Calculated properties

compound, space group, system, theory, remark, result, measured
AlTi₂NbN₄, R3m, at the lattice parameters of CrTi₂NbN₄, TASK, -, density of states within about 0.2 eV of the Fermi energy 0.291 states/eV per atom, -
YZr₈, P6/mmm, at the lattice parameters of ScZr₈, DFT (PBEsol), -, density of states within about 0.2 eV of the Fermi energy 0.753 states/eV per atom, -
CuFeBi, P4/nmm, +1.6% uniaxial deformation along [001], vdW-DF-C09, -, density of states within about 0.2 eV of the Fermi energy 0.391 states/eV per atom; degree of spin polarisation around EF -6.90 %; maximum spin magnetic moment on a single atom 2.454 μ_B, -
Sn4N2TeSe, P-6m2, -, DFT (PBEsol), doubtful, density of states within about 0.2 eV of the Fermi energy 0.403 states/eV per atom, -
V3In, P4/mmm, -, vdW-DF2, -, density of states within about 0.2 eV of the Fermi energy 0.813 states/eV per atom; Fermi-surface average of vF 2.273 10⁵ m/s; polycrystalline shear modulus in the Voigt-Reuss-Hill approximation 57.16 GPa; Hill-averaged Young's modulus 147.5 GPa; elastic constant C11 204.4 GPa; elastic constant C12 77.55 GPa, -
Ni (nickel), -, -, DFT (LDA), -, density of states within about 0.2 eV of the Fermi energy 1.635 states/eV per atom; Fermi-surface average of vF 2.885 10⁵ m/s; degree of spin polarisation around EF -78.95 %; maximum spin magnetic moment on a single atom 0.625 μ_B, "ordered moment = 0.6 μB (for Ni, reduced to saturation at 0 K)"
Pd₃Cu₇, C2/m, -2.4% uniaxial deformation along [001], DFT (r2SCAN), -, density of states within about 0.2 eV of the Fermi energy 0.293 states/eV per atom; elastic strain energy 4.591 meV per atom; uniaxial tensile stress (negative in compression) -5.014 GPa, -
FeCoB₂, Amm2, "biaxial ε∥ = +2%, (100) plane", DFT (LDA), -, density of states within about 0.2 eV of the Fermi energy 0.653 states/eV per atom; Fermi-surface average of vF 2.115 10⁵ m/s; degree of spin polarisation around EF -36.53 %; maximum spin magnetic moment on a single atom 1.161 μ_B, -
Nb3B2, P4/mbm, -, WC, -, density of states within about 0.2 eV of the Fermi energy 0.296 states/eV per atom, -
NbV₅, Cmmm, "-1.5% biaxial strain parallel to (001), zero out-of-plane strain", DFT (r2SCAN), -, density of states within about 0.2 eV of the Fermi energy 1.578 states/eV per atom; elastic strain energy 8.242 meV per atom; mean biaxial stress (tension positive) -6.540 GPa, -
W2Co3Ag3, Amm2, +2.25% shear strain between [100] and [001], TM, -, density of states within about 0.2 eV of the Fermi energy 1.023 states/eV per atom, -
Ta₅Mo₂, C2/m, -, vdW-DF3-opt2, -, density of states within about 0.2 eV of the Fermi energy 0.892 states/eV per atom, -